DFT results

monoclinic cesium nickel fluoride Cs$_{2}$Ni$_{3}$F$_{8}$ (C2/m, No. 12) by r2SCAN+U (remark: the magnetic order is undecided) => net magnetic moment 0.2 μB/atom
tetragonal magnesium gallium aluminum sulfide MgGaAlS$_{4}$ (I$\bar{4}$, No. 82) by r2SCAN+rVV10 => formation energy -1.2 eV/atom
trigonal Ge2 Sb2 Se5 (P$\bar{3}$m1, No. 164) by rev-vdW-DF2 => density 5.76 g/cm³, energy above competing phases 3 meV/atom, states at Fermi level 0.00 per eV per atom
monoclinic lutetium beryllium silicide Lu$_{2}$BeSi (P2$_{1}$/m, No. 11) by r2SCAN meta-GGA => bulk modulus 84 GPa
V$_{2}$SnC MAX phase by r2SCAN meta-GGA => bulk modulus 138 GPa
ilmenite-type LiAsO3 (R-3) by HSE06 hybrid DFT => theoretical least direct gap 6.06 eV
orthorhombic barium platinum hydride Ba$_{2}$PtH$_{6}$ (Cmce, No. 64) by r2SCAN meta-GGA => energy to give off H2 1.16 eV per molecule, mass that the first step gives off as H2 0.42 %
orthorhombic rubidium selenide RbSe$_{4}$ (Pbcm, No. 57) by HSE06 hybrid DFT => theoretical band gap 1.5 eV
orthorhombic mercury platinum oxide HgPt$_{3}$O$_{6}$ (Cmmm, No. 65) by r2SCAN meta-GGA => mean linear thermal expansion at 300 K in the full quasi-harmonic approximation by r2SCAN 5.1 10⁻⁶/K, share of the positive part of the expansion at 300 K that modes with a negative Grüneisen parameter cancel, by r2SCAN 0.00 %
rhombohedral yttrium oxide Y$_{3}$O (R$\bar{3}$c, No. 167) by r2SCAN meta-GGA => largest atomic moment 0.15 μB, magnetisation 0.00 T, size of the spin polarisation at Fermi level 0.00 %
tetragonal intermetallic Mn$_{2}$Ga$_{3}$ (I4/mmm, No. 139), double counting: fixed, bands: pbesol, kelvin: 600 by PBEsol+DMFT at 600 K with a fixed double counting, paramagnetic => paramagnet's gap by DMFT 0.0 eV, paramagnet's largest lasting local moment along one axis by DMFT 2.90 μB, largest instantaneous local moment along one axis by DMFT 3.22 μB
Hf3SnO8 (P2) by HSE06 hybrid DFT => volume 12 Å³/atom
orthorhombic B2 Fe1 Rh3 Ru2 Sc2 (Pbam, No. 55) by r2SCAN meta-GGA => largest atomic moment 3.32 μB, magnetisation 0.00 T, size of the spin polarisation at Fermi level 0.00 %, lead of parallel spins over the best other order -9.1 meV per magnetic atom; vs experiment: B2 Fe1 Rh3 Ru2 Sc2 (phase not stated): saturation moment per atom = 0.3 μB (4 K, at 2 T)
CaSiN2 (Cmce) by r2SCAN meta-GGA => net magnetic moment 0.0 μB/atom
tetragonal yttrium iron aluminum germanide Y$_{2}$FeAl$_{4}$Ge$_{2}$ (I4/mmm, No. 139) by r2SCAN meta-GGA => shear modulus 65 GPa, Young's modulus 158 GPa
orthorhombic Ge1 I3 (Pnma, No. 62), (201) surface plane by r2SCAN+rVV10 => surface energy 0.1 J/m2
tetragonal Al2 C1 S1 (I$\bar{4}$2d, No. 122), (112) surface plane by r2SCAN+rVV10 => surface energy 1.7 J/m2
chalcopyrite magnesium silicon diphosphide by HSE06 hybrid DFT => theoretical band gap 2.0 eV; vs experiment: band gap = 2.03 eV (chalcopyrite, 298 K, pseudodirect, E perpendicular to c, photoconductivity)
monoclinic cobalt(IV) oxide (C2/m, No. 12) by r2SCAN+U => bulk modulus 130 GPa
monoclinic potassium manganese iodide KMnI$_{3}$ (P2$_{1}$/c, No. 14) by HSE06 hybrid DFT => formation energy -1.2 eV/atom
c-zirconium oxide by r2SCAN meta-GGA => density 6.21 g/cm³, energy above competing phases 56 meV/atom, cohesive energy 7.48 eV/atom; vs experiment: density = 5.89 g/cm³ (cubic, single crystal, synthetic gem cubic zirconia); ZrO2 (P21/c): cohesive energy = 7.59 eV per atom (atomization enthalpy at 298 K, from measured heats, thermochemical cycle)
cubic yttrium rhodium telluride YRhTe (F$\bar{4}$3m, No. 216) by r2SCAN meta-GGA => density 7.72 g/cm³, energy above competing phases -36 meV/atom, cohesive energy 5.19 eV/atom
olivine lithium nickel phosphate by PBEsol+DMFT at 600 K, paramagnetic => largest instantaneous local moment along one axis by DMFT 1.92 μB, paramagnet's largest lasting local moment along one axis by DMFT 1.90 μB, gap of the paramagnet by DMFT 6.3 eV; vs experiment: optical gap = 5.1 eV (powder, main absorption edge in diffuse reflectance)
rhombohedral intermetallic V$_{8}$Co (R$\bar{3}$, No. 148), (11$\bar{2}$0) surface plane by r2SCAN meta-GGA => work function 4.0 eV